DFT results

crystal, space group, system, functional, remark, volume [Å³ per atom], measured
LaAu2Sn2, P21/m, -, BEEF-vdW, -, 25.8, -
orthorhombic Ga3AlAg4Zr4, Imm2, -, r²SCAN, -, 18.3, -
AgHS, Aem2, -, PET-OMat-S+D3(BJ) (machine-learned potential), doubtful: it relaxed to a cell whose proportions differ from the given one's by over 8%, 17.9, -
orthorhombic Ni2LiGe, Immm, -, GGA-PBEsol, -, 11.0, -
tetragonal Mg2CaH6, P4/mmm, +1.6% isotropic strain within the (110) plane, r²SCAN+D3(BJ)-ATM, -, 11.8, -
tetragonal AlTiC2, P4/mmm, -, r²SCAN, -, 10.0, -
tetragonal Ga2FeMn, P4/mmm, -, GGA-PBEsol, -, 12.5, -
orthorhombic IrSrGe3, Fmm2, -, optB86b-vdW, -, 20.6, -
monoclinic NaO3, P2_1, -1% uniaxial deformation along [001], r²SCAN, -, 13.0, unstrained NaO3 (Imm2): volume = 13.33 Å³/atom (diffraction)
tetragonal ZnSc3, I4/mmm, -, PET-OMat-S (machine-learned potential), -, 21.6, -
rhombohedral Cd4S2SeTe, R3m, -, PET-MAD-S 1.6 (machine-learned potential), -, 28.4, -
K2AgSb, Cmcm, -, PET-OMat-S+D3(BJ) (machine-learned potential), -, 32.9, K2AgSb (C2221): volume = 33.97 Å³/atom (diffraction)
Pb5Si2C, Cmm2, -, r²SCAN, -, 27.3, -
hexagonal PbHf2N, P6_3/mmc, -, HSE06, -, 17.2, -
cubic SnAuHf, F-43m, -, GGA-PBEsol, -, 22.1, -
monoclinic Zn2TiGe, C2/m, -, BEEF-vdW, -, 15.3, -